Simulation summary

[r2SCAN+rVV10] barium manganese fluoride (BaMnF4) (Cmc21, no. 36), iron-on-manganese substitution, on 1 of 4 sublattice sites (remark: not the ground state): theoretical largest eigenvalue gap in the neighborhood of the Fermi level = 1.350 eV, theoretical gap between the highest occupied and lowest unoccupied levels = 1.350 eV
[vdW-DF-cx] Hg1 Te6 Zn5 (R3, no. 146), antimony-on-tellurium substitution (site 2 of 4), on 1 of 12 sublattice sites (remark: doubtful): theoretical largest eigenvalue gap in the neighborhood of the Fermi level = 0.678 eV
[hybrid DFT (HSE06)] Mn1 O6 Sr2 W1 (P21/c, no. 14) (remark: not the ground state): theoretical largest eigenvalue gap in the neighborhood of the Fermi level = 2.307 eV, theoretical gap between the highest occupied and lowest unoccupied levels = 2.307 eV, largest atomic spin magnetic moment = 4.382 μB; vs expt.: ordered moment 4.54 μB (for Mn, 2.4 K, neutron powder diffraction)
[HSE06+D3(BJ)] cinnabar-type mercuric selenide: theoretical largest eigenvalue gap in the neighborhood of the Fermi level = 1.473 eV, theoretical gap between the highest occupied and lowest unoccupied levels = 1.473 eV; vs expt.: HgSe (F-43m): band gap 0.0 eV (zero-gap material)
[DFT-LDA] Al4 Ga1 P1 Sb4 (Cm, no. 8): theoretical largest eigenvalue gap in the neighborhood of the Fermi level = 0.355 eV, theoretical gap between the highest occupied and lowest unoccupied levels = 0.355 eV
[TPSSh] Pb3 S4 Sn1 (P-1, no. 2), neutral antisite lead on the tin sublattice, 32-atom supercell: theoretical largest eigenvalue gap in the neighborhood of the Fermi level = 0.621 eV, theoretical gap between the highest occupied and lowest unoccupied levels = 0.621 eV
[hybrid DFT (HSE06)] Cd3 O8 Sn2 Zn1 (Imm2, no. 44), neutral antisite zinc on the cadmium sublattice (4-fold site), 28-atom supercell: theoretical largest eigenvalue gap in the neighborhood of the Fermi level = 2.019 eV, theoretical gap between the highest occupied and lowest unoccupied levels = 2.019 eV
[evGW0@r2SCAN] zirconium molybdate (ZrMo2O8) (P-3m1, no. 164): theoretical largest eigenvalue gap in the neighborhood of the Fermi level = 5.450 eV, theoretical gap between the highest occupied and lowest unoccupied levels = 5.450 eV
[hybrid DFT (HSE06)] Ge2 S3 Sb4 Te5 (Cm, no. 8), phosphorus-on-sulfur substitution (site 1 of 3), on 1 of 9 sublattice sites: theoretical largest eigenvalue gap in the neighborhood of the Fermi level = 0.242 eV, theoretical gap between the highest occupied and lowest unoccupied levels = 0.000 eV
[hybrid DFT (HSE06)] cubic double perovskite Cs2KInCl6: theoretical largest eigenvalue gap in the neighborhood of the Fermi level = 5.051 eV, theoretical gap between the highest occupied and lowest unoccupied levels = 5.051 eV
[hybrid DFT (HSE06)] 2H-ScCuO2, iron-on-copper substitution, on 1 of 8 sublattice sites (remark: doubtful: the run may have ended in a false, metastable or unconverged electronic or spin state): theoretical largest eigenvalue gap in the neighborhood of the Fermi level = 1.021 eV, theoretical gap between the highest occupied and lowest unoccupied levels = 0.000 eV; vs expt.: undoped ScCuO2 (phase not stated): optical gap 3.3 eV
[PBE0] Cd4 S1 Se3 (P3m1, no. 156), neutral vacant sulfur site (site 2 of 2), 48-atom supercell: theoretical largest eigenvalue gap in the neighborhood of the Fermi level = 2.145 eV, theoretical gap between the highest occupied and lowest unoccupied levels = 2.145 eV
[HSE12+SOC] Pt2 Se10 Sn2 Ti1, neutral vacant selenium site (next to 1 Sn and 2 Ti) in a sheet, 30-atom supercell: theoretical largest eigenvalue gap in the neighborhood of the Fermi level = 0.657 eV, theoretical gap between the highest occupied and lowest unoccupied levels = 0.538 eV
[DFT (r2SCAN)] Cl6 Li1 Rb1 Te1 (P312, no. 149), neutral vacant chlorine site, 27-atom supercell: theoretical largest eigenvalue gap in the neighborhood of the Fermi level = 1.107 eV, theoretical gap between the highest occupied and lowest unoccupied levels = 1.107 eV
[DFT (PBEsol)] Al1 O6 Pb2 Ta1 (Fm-3m, no. 225): theoretical largest eigenvalue gap in the neighborhood of the Fermi level = 2.616 eV, theoretical gap between the highest occupied and lowest unoccupied levels = 2.616 eV
[HSE12] Li3NbO4 (I-43m), Au substituting for Nb, 1 in 4: theoretical largest eigenvalue gap in the neighborhood of the Fermi level = 4.409 eV, theoretical gap between the highest occupied and lowest unoccupied levels = 4.409 eV